TiNbMoSi6 (P2) by PET-OMAD-S (machine-learned potential) => enthalpy of formation -0.63 eV per atom
CdZn3S2Se2 (R3m) by MACE-MPA-0 (machine-learned potential) (remark: without LO-TO splitting) => maximum zone-center phonon frequency (no LO-TO splitting) 309 cm-1
titanium orthosilicate (Cmmm), under biaxial strain of -1% in the (001) plane by LDA => average volume per atom 8.8 Å³/atom
ordered WS0.5Se1.5 (P-3m1), under 0.5 GPa by PBE+D3(BJ) => cell length a 3.240 Å, lattice parameter c 25.07 Å, mass per unit volume 9.278 g/cc, ⟨dNN⟩ 2.491 Å, shortest S–neighbor distance in the first coordination shell 2.418 Å, longest S–neighbour distance in the first coordination sphere 2.418 Å
ordered WS0.25Se1.75 (Cm), +1.5% axial strain in the [100] direction by PBE+D3(BJ) => computed Eg 0.92 eV
I-aurous bromide (I41/amd) by PBE+D3(BJ) (remark: without LO-TO splitting) => maximum zone-center phonon frequency (no LO-TO splitting) 237 cm-1
PbSi9 (I-4), +3.6% shear strain between [110] and [001] by GFN1-xTB (tight binding) => computed Eg (direct) 0.559 eV
manganese tetraboride (Immm), antiferromagnetic order between adjacent (001) planes by LDA => average volume per atom 7.0 Å³/atom; vs experiment: MnB4 (C2/m): volume 7.33 Å³/atom (diffraction)
Ge3Si7 (Cm), -2.4% uniaxial strain along [010] by SevenNet-l3i5 (machine-learned potential) => strain energy Es 4.536 meV/atom, applied uniaxial stress (σ > 0 for tension) -2.801 GPa
R-diniobium pentoxide, under biaxial strain of +1% in the (001) plane by LDA => strain energy Es 3.765 meV/atom, mean in-plane stress (negative in compression) 4.447 GPa
Na2Zn2CSe (P4mm), -2.4% axial strain in the [001] direction by HSE06@PBE => computed Eg (direct) 1.409 eV
CdZnTe2 (P-4m2), -2.4% biaxial strain in the (110) plane by PBE+D3(BJ) => computed Eg (direct) 0.867 eV
TiNbAl4 (Amm2) by PBE => enthalpy of formation -0.40 eV per atom
Mn2Co4GeSb (R-3m) by LDA => enthalpy of formation -0.10 eV per atom
CsFeS2 (Immm), +3% (001) biaxial strain, out-of-plane dimension fixed by PBE => largest on-site spin moment 2.905 Bohr magnetons, strain energy Es 7.940 meV/atom, mean in-plane stress (negative in compression) 1.232 GPa
Ti2Ta2Co5Ni (P4mm), +1% axial strain in the [001] direction by PBEsol => cell length a 2.999 Å, lattice parameter c 14.13 Å, mass per unit volume 10.60 g/cc, ⟨dNN⟩ 2.523 Å, shortest Ni–neighbor distance in the first coordination shell 2.459 Å, longest Ni–neighbour distance in the first coordination sphere 2.561 Å
Hf2Fe21C6 (Fm-3m) by PBE => average volume per atom 10.2 Å³/atom
CdNiTiTe4, 2D sheet, isotropic in-plane strain of +0.5% by WC => total magnetic moment per atom 0.00 Bohr magnetons per atom
PbSiCSn (R3m), under 3 GPa by PBE => density of states within about 0.2 eV of the Fermi energy 0.306 states/eV per atom
BeTeO4 (I-4), under +3.6% shear between [100] and [001] by r²SCAN => computed Eg (direct) 3.725 eV
MoCoNi (P3m1) by r²SCAN (remark: doubtful) => average volume per atom 12.6 Å³/atom
diarsenic triselenide, 2D sheet, isotropic in-plane strain of +2.4% by r²SCAN (remark: doubtful: it relaxed to a cell whose proportions differ from the given one's by over 8%; without LO-TO splitting) => maximum zone-center phonon frequency (no LO-TO splitting) 291 cm-1
Ti3N2O3 (Cmc21) by PBE => longest O–neighbour distance in the first coordination sphere 2.199 Å
MAB phase Mo2AlB2 (Cmmm) by PET-OMat-S (machine-learned potential) => average volume per atom 11.1 Å³/atom